[SevenNet-l3i5 (machine-learned potential)] V₂CaO₆ (No. 12), -1% uniaxial strain along [001]: V/N = 15.5 Å³ per atom
[MACE-MPA-0+D3(BJ) (machine-learned potential)] La₄N₂O₃ (No. 58): arithmetic mean of the Voigt and Reuss shear moduli = 28.73 GPa, polycrystalline Young's modulus (Hill) = 77.91 GPa
[r²SCAN] marcasite-type RuP2 (Pnnm), +3% uniaxial strain along [100]: V/N = 14.8 Å³ per atom [experimental value: unstrained RuP2 (Pnnm): volume 14.42 Å³/atom (diffraction)]
[GGA-PBE] Ti₃CaBa₂O₉ (No. 38), -1.5% biaxial strain in the (001) plane: V/N = 12.7 Å³ per atom
[AM05] MnSnBa₂O₆ (No. 123) (remark: not the ground state): density of states at the Fermi energy = 0.188 states/eV per atom, spin polarization near EF = 99.97 %, maximum local spin moment = 2.781 Bohr magnetons
[DFT-LDA] SiGe (P3m1): calculated minimum direct band gap = 0.486 eV
[GGA-PBEsol] CuAu-I-type Ga₂AsSb: arithmetic mean of the Voigt and Reuss shear moduli = 34.91 GPa, polycrystalline Young's modulus (Hill) = 87.39 GPa, elastic stiffness c11 = 110.0 GPa, elastic stiffness c12 = 23.56 GPa, elastic stiffness c13 = 41.96 GPa, elastic stiffness c33 = 92.66 GPa
[r²SCAN] Ni₂PbO₃ (No. 65): V/N = 13.5 Å³ per atom
[PBE0] Al₃NP₂ (No. 21) (remark: doubtful: the step to a band edge, which was taken from another method's bands, may not hold here): calculated minimum direct band gap = 1.741 eV
[MACE-MPA-0 (machine-learned potential)] Ta2MoCo9 (R3m): elastic stiffness c44 = 94.05 GPa, Poisson's ratio (Hill) = 0.298, speed of sound (longitudinal, polycrystalline) = 5.745 km s⁻¹, vt (polycrystal) = 3.083 km s⁻¹, Debye temperature (elastic) = 448.1 K
[PET-OMat-S (machine-learned potential)] Nb₂Hf₃N₅ (No. 166): lowest optical phonon frequency at Γ (imaginary shown as negative) = 79.01 cm^-1
[GGA-PBEsol] cubic perovskite SnSrO₃, at 4 GPa: CBM effective mass = 0.21 mₑ
[MACE-MPA-0+D3(BJ) (machine-learned potential)] rhombohedral KNbO3 (R3m): V/N = 13.4 Å³ per atom [experimental value: KNbO3 (P4mm): volume 12.98 Å³/atom (diffraction)]
[GGA-PBE] V₃In₃N₈ (No. 174), -1.6% biaxial strain in the (0001) plane: (0001) out-of-plane strain = 0.971 %
[PBE+D3(BJ)] beta-Si₃N₄ (No. 176), +2.25% biaxial strain in the (11-20) plane, other dimensions held: harmonic mean of the directional hole effective masses = 1.003 mₑ, E(ε) − E(0) = 17.87 meV atom⁻¹, average in-plane normal stress (+ tensile, − compressive) = 11.64 GPa
[GGA-PBEsol] CuSn3O4, sheet, +6% uniaxial strain in its plane, at right angles to a shortest lattice vector (remark: doubtful): work function Φ = 4.93 eV
[rev-vdW-DF2] TaInSr₂O₆ (No. 225): calculated band gap = 4.04 eV [experimental value: TaInSr2O6 (P21/c): band gap 3.84 eV (powder, diffuse reflectance)]
[PET-OMAD-S (machine-learned potential)] Pb4SnSe5 (I4/mmm): formation energy from the elements = -0.51 eV/atom
[GGA-PBE] BiZnPd₂ (No. 225): calculated band gap = 0.00 eV
[PET-MAD-S 1.6 (machine-learned potential)] Al₃MgB₈ (No. 47): lowest optical phonon frequency at Γ (imaginary shown as negative) = 230.8 cm^-1
[GGA-PBE] W2CoGa (Fm-3m), on the lattice of Fe2CoGa: spin polarization near EF = -50.13 %
[GGA-PBEsol] HgZnTe2 (R3m), +3% biaxial strain in the (0001) plane: V/N = 32.4 Å³ per atom
[GGA-PBEsol] Cd₃SSeTe (No. 156): formation energy from the elements = -0.48 eV/atom
[GGA-PBEsol] LaNaTe₂ (No. 166): V/N = 33.5 Å³ per atom
[PET-MAD-S 1.6 (machine-learned potential)] InAlN₂ (No. 8), -0.75% biaxial strain in the (001) plane: V/N = 12.7 Å³ per atom
[GGA-PBE] LaYGa2O6 (P4/mmm), at 12 GPa: unit-cell edge length a = 5.380 Å, c lattice constant = 3.795 Å, ρ_calc = 7.004 g/cc, nearest-neighbor distance averaged over all atoms = 2.055 Å, shortest center-to-vertex distance in the Ga coordination polyhedron = 1.898 Å, longest Ga–neighbour distance in the first coordination sphere = 1.902 Å
[optB88-vdW] SnWS2Se2 (P2/m), at 4 GPa: V/N = 21.3 Å³ per atom
[HSE] rock salt CrN (No. 225) (remark: not the ground state): magnetic moment = 1.50 Bohr magnetons per atom
[GGA-PBE] Sn₄CuAgNi₂ (No. 10): electronic DOS in a window of about ±0.2 eV centered on the Fermi energy = 0.403 states/eV per atom
[BLYP] HfTiO4 (P-4m2), on the lattice of HfSnO4 (remark: doubtful): CBM effective mass = 1.13 mₑ
[DFT-LDA] NiCo₂Fe (No. 10) (remark: doubtful: it includes the strain energy of another functional's geometry): formation energy from the elements = 0.01 eV/atom
[DFT-LDA] Ag3Cu3N2 (P-4m2), +1.5% uniaxial strain along [110], other dimensions held: harmonic mean of the directional hole effective masses = 0.272 mₑ